Calculated properties

At the PET-OMat-S (machine-learned potential) level, ScAu2Sn (No. 123) shows a lowest zone-center optical phonon frequency (negative if imaginary) of 26.12 cm⁻¹.
According to DFT-PBEsol, BaAg2Al3 (No. 191) (remark: without LO-TO splitting) has a highest optical phonon frequency at Γ of 300 cm⁻¹.
According to rSCAN, Ta2AuZn (No. 123) has a density of electronic states g(E) within roughly 0.2 eV on either side of the Fermi level of 0.535 states/eV per atom and an average electron speed at the Fermi level of 5.768 10⁵ m/s.
According to HSE06+D3, ordered GaTe0.5S0.5 (No. 186) (P = 3 GPa) has a lowest zone-center optical phonon frequency (negative if imaginary) of 22.32 cm⁻¹.
At the DFT (r2SCAN) level, CuCo3Pt2 (P2/m) shows a lowest zone-center optical phonon frequency (negative if imaginary) of 71.50 cm⁻¹.
According to hybrid DFT (HSE06), Ga6AlAsSb6 (No. 44) (ε_[100] = -0.5%, uniaxial) has a computed band gap of 0.88 eV.
According to PET-OMat-S (machine-learned potential), LiZrPtIn (No. 216) has an isotropic aggregate VP of 4.586 km/s, a transverse elastic wave velocity in the polycrystal of 2.550 km/s and a Debye characteristic temperature from elastic data of 325.7 K.
At the DFT-PBEsol level, NaAlS2 (No. 166) (lattice fixed to that of AgAlS2) (remark: without LO-TO splitting) shows a highest optical phonon frequency at Γ of 494 cm⁻¹.
At the optB88-vdW level, L12 TiAl3 (No. 221) (remark: without LO-TO splitting) shows a highest optical phonon frequency at Γ of 336 cm⁻¹.
According to hybrid DFT (HSE06), ordered Cd0.5Zn0.5SiSb0.5P1.5 (No. 1) (P = 8 GPa) has a longest Si bond length in the first coordination shell of 2.475 angstrom and a volume strain εV of -8.336 %.
At the HISS+SOC level, Nb3CuAu2Zn6 (No. 65) (ε_[010] = -2.4%, uniaxial) shows a computed band gap of 0.00 eV.
At the DFT-PBEsol level, NaLiCdI4 (No. 10) (remark: doubtful) shows a mh* (harmonic average over directions) of 0.868 m0.
According to r2SCAN+SOC, hexagonal Pd2Ge (P-62m) has an average volume per atom of 15.0 Å^3/atom.
At the DFT (r2SCAN) level, ordered Mg0.25Cd0.25Zn0.5Te (No. 160) shows an E_f of -0.67 eV per atom.
At the hybrid DFT (HSE06) level, Ta2TiNb3 (No. 166) (lattice fixed to that of Ta2Nb3V) shows a density of electronic states g(E) within roughly 0.2 eV on either side of the Fermi level of 1.018 states/eV per atom.
At the DFT-PBEsol level, Pd5Mn (No. 65) (remark: without LO-TO splitting) shows a highest optical phonon frequency at Γ of 224 cm⁻¹.
According to DFT (r2SCAN), La3Ni2O6 (No. 139) has an average volume per atom of 13.7 Å^3/atom. As measured, it has a volume of 13.83 Å³/atom (298 K, diffraction).
At the PET-OMat-S (machine-learned potential) level, Ag2HgSiS2Se2 (No. 42) shows an E_f of -0.29 eV per atom.
According to DFT-PBEsol, ordered Pt3Si0.5Ge1.5 (No. 12) (ε_[100] = +0.8%, uniaxial) (remark: without LO-TO splitting) has a highest optical phonon frequency at Γ of 278 cm⁻¹.
At the DFT (r2SCAN) level, WMoSi2 (P21/m) shows a ⟨dNN⟩ (Mo site, 7-fold coordination) of 2.565 angstrom.
According to HISS, Nb4TiMo3 (P4/mmm) has a density of electronic states g(E) within roughly 0.2 eV on either side of the Fermi level of 0.830 states/eV per atom.
At the DFT-PBEsol level, YAlF6 (Fm-3m) (+3% biaxial strain in the (001) plane) (remark: without LO-TO splitting) shows a highest optical phonon frequency at Γ of 609 cm⁻¹.
According to MACE-MPA-0 (machine-learned potential), BeCdO2 (I-42d) (+2% uniaxial strain along [100]) has an average volume per atom of 10.8 Å^3/atom.
At the DFT (r2SCAN) level, Pd3Ir3GeSi2 (No. 174) (lattice fixed to that of Pd3Ni3GeSi2) shows a density of electronic states g(E) within roughly 0.2 eV on either side of the Fermi level of 0.552 states/eV per atom.
At the DFT (LDA) level, In3NAs2 (I-4m2) shows an E_f of -0.04 eV per atom.
According to rigid-ion Morse (force field), GdCuO2 (No. 194) (remark: doubtful: it relaxed to a cell whose proportions differ from the given one's by over 8%; without LO-TO splitting) has a highest optical phonon frequency at Γ of 776 cm⁻¹.
At the hybrid DFT (HSE06) level, HfMo2N2 (No. 71) shows an E_f of -0.63 eV per atom.
According to DFT-PBEsol, CuPN2 (No. 122) (ε_[001] = -3.6%, uniaxial) has a lowest zone-center optical phonon frequency (negative if imaginary) of 112.0 cm⁻¹, an average high-frequency dielectric constant of 6.807, a mean long-wavelength refractive index of 2.609 and a Δn (ne − no) of -0.064.
At the DFT-PBEsol level, Sr2Y2CuAgSe6 (No. 38) shows a conduction-band effective mass of 0.71 m0.
At the HSE12 level, In2GaAs2Sb (No. 156) (ε_[0001] = +0.8%, uniaxial) shows a density of electronic states g(E) within roughly 0.2 eV on either side of the Fermi level of 0.029 states/eV per atom.
According to DFT (LDA), ordered CaSn0.5Ge0.5P2 (No. 82) has a computed band gap of 0.66 eV.
At the hybrid DFT (HSE06) level, Nb2In (I4/mmm) shows a lowest zone-center optical phonon frequency (negative if imaginary) of 153.4 cm⁻¹.